Benchmark for C14H20N2O10 (P-1)

Volume
- calculated, r²SCAN+rVV10: 8.36 Å³/atom
- measured: 9.09 Å³/atom (298 K, diffraction)